| compound | symmetry | case | lab value | functional | result |
|---|---|---|---|---|---|
| Mg6HgS6Se | R3m | - | - | DFT (PBEsol) | B0 56 GPa |
| orthorhombic magnesium silicon nitride | Pna2₁ | +2.25% biaxial strain in the (100) plane | MgSiN2 (Pna21): a = 5.272, b = 6.473, c = 4.986 Å (300 K, time-of-flight neutron powder diffraction, on the paper's own axes); unstrained MgSiN2 (Pna21): density = 3140 kg/m³ (ceramic, 300 K) | r2SCAN meta-GGA | a-axis length 5.195 Å; cell parameter along the b axis 6.598 Å; unit-cell parameter c 5.097 Å; ρ_calc 3.057 g/cm3; mean nearest-neighbour distance 1.837 Å; shortest Mg–neighbor distance in the first coordination shell 2.088 Å |
| SrSnSeTe | Pmm2 | - | - | optB88-vdW | average volume per atom 33.4 Å3/atom |
| YTiSb | P4/nmm | - | - | r2SCAN+SOC | heat of formation -0.88 eV per atom |